Calculated properties

## In4Ga2Se5S (P3m1), Vac_In[0] center (site 3 of 4), 36-atom host supercell
r2SCAN+D3(BJ) results
calculated HOMO-LUMO energy gap ΔEHL: 0.000 eV

## ReO3 (P6/mmm)
HSE12s+SOC results
calculated electronic band gap: 0.00 eV
experimental value: ReO3 (Pm-3m): band gap 0 eV (a metal, no gap)

## La2RuCo3 intermetallic (P63/mmc)
DFT (PBEsol) results
K0: 130 GPa

## yttrium cobalt aluminum germanide (Y2Co3AlGe4) (P-4m2), Ge_Co[0] center (5-fold site), 30 atoms per supercell, pure elements as reference
DFT (r2SCAN) results
remark: doubtful: it includes the strain energy of another functional's geometry
energy of formation: 0.98 eV

## Mn3Fe4 (I4/mmm), (001) surface, 9.8 Å film
DFT (PBEsol) results
magnetization M: 2.27 μ_B/atom

## BaAuGa2 (R-3m)
hybrid DFT (HSE06) results
remark: doubtful: it includes the strain energy of another functional's geometry
enthalpy of formation: -0.51 eV atom⁻¹

## Na3AlF6 (P21/c), Pb substituting for Al, 1 in 4
DD-r2SCANH results
calculated HOMO-LUMO energy gap ΔEHL: 4.953 eV
total magnetic moment per cell: 1 Bohr magnetons
max. atomic spin moment ms: 0.291 Bohr magnetons

## vanadium oxide (V2O5) (Cc), H_i[0] center, 28-atom host supercell
DFT (r2SCAN) results
total magnetic moment per cell: 1 Bohr magnetons
max. atomic spin moment ms: 0.354 Bohr magnetons

## La2RuPt3As4 (P-4m2), neutral La vacancy, 30-atom cell, from the pure elements
DFT (r2SCAN) results
energy of formation: 4.51 eV

## ZrS2 (Fd-3m), (001) surface, 5.1 Å film
hybrid DFT (HSE06) results
ionization potential: 6.60 eV
experimental value: ZrS2 (P-3m1): ionisation energy 6.9 eV (single crystal, (001) face, photoemission threshold)

## Cs2Rh2SeS3 (Cm)
hybrid DFT (HSE06) results
calculated electronic band gap: 2.04 eV

## zinc titanium niobium oxide (ZnTiNb2O8) (P2), Vac_O[0] center (site 3 of 4), 24 atoms per supercell, pure elements as reference
MACE-MPA-0 (machine-learned potential) results
energy of formation: 5.20 eV